DFT results

We ran r²SCAN on Cu2 F6 Ti1 (P-31m) (remark: without LO-TO splitting) and found that its ω_max(Γ) is 509 cm-1.
We ran MACE-MPA-0 (machine-learned potential) on Al1 Cu1 Mo2 Ru4 (R-3m) (remark: without LO-TO splitting) and found that its ω_max(Γ) is 321 cm-1.
When anatase hafnium dioxide (uniaxial strain ∥ [001]: +2%) is calculated with r²SCAN (remark: without LO-TO splitting), the ω_max(Γ) is 674 cm-1. When unstrained HfO2 (monoclinic, P21/c) is measured, the highest zone-centre phonon is 774 cm⁻¹ (highest Raman-active mode, Raman spectroscopy).
We ran r²SCAN on Pt2 Sc1 Zn3 (P6/mmm) (biaxially strained by +1% in the (0001) plane) (remark: without LO-TO splitting) and found that its ω_max(Γ) is 281 cm-1.
When C1 Sn7 (P-43m) is calculated with GGA-PBEsol (remark: without LO-TO splitting), the ω_max(Γ) is 432 cm-1.
When Ir2 Zn1 Zr1 (P4/mmm) (biaxially strained by -0.75% in the (110) plane) is calculated with HSE12s (remark: without LO-TO splitting), the ω_max(Γ) is 230 cm-1.
When hafnium(IV) silicate (I41/amd) (uniaxial strain ∥ [001]: +0.5%) is calculated with r²SCAN (remark: without LO-TO splitting), the ω_max(Γ) is 1021 cm-1. Experimentally, unstrained HfSiO4 (I41/amd) has a highest zone-centre phonon of 1022 cm⁻¹ (powder, Raman spectroscopy).
When As1 O1 Ta1 (P21/c) is calculated with r²SCAN (remark: without LO-TO splitting), the ω_max(Γ) is 625 cm-1.
When Al1 O6 Sc3 (R3) is calculated with MACE-MPA-0 (machine-learned potential) (remark: without LO-TO splitting), the ω_max(Γ) is 642 cm-1.
We ran GGA-PBEsol on ordered Sr0.5Ca0.5Br (R-3m) (remark: without LO-TO splitting) and found that its ω_max(Γ) is 161 cm-1.
When Au2 Bi1 In2 Sb1 (P-4m2) ((001) biaxial strain, ε_∥ = +3%, ε_⊥ = 0) is calculated with r²SCAN (remark: without LO-TO splitting), the ω_max(Γ) is 114 cm-1.
When Ge1 In1 Sb1 Se1 (P3m1) is calculated with r²SCAN+D3(BJ) (remark: without LO-TO splitting), the ω_max(Γ) is 263 cm-1.
When B5P3Sb2 (R3m) is calculated with SevenNet-0+D3(BJ) (machine-learned potential) (remark: without LO-TO splitting), the ω_max(Γ) is 728 cm-1.
We ran N12 on Cr1 Mg1 Ti2 (P4/mmm) (at the lattice parameters of MgTi2Mo) (remark: doubtful: the result may have an error that comes from the set-up or the analysis; without LO-TO splitting) and found that its ω_max(Γ) is 348 cm-1.
When O4 Te1 Zn1 (P2/c) (pressurized to 12 GPa) is calculated with r²SCAN (remark: without LO-TO splitting), the ω_max(Γ) is 846 cm-1.
When gamma-selenious anhydride is calculated with rVV10 (remark: without LO-TO splitting), the ω_max(Γ) is 862 cm-1.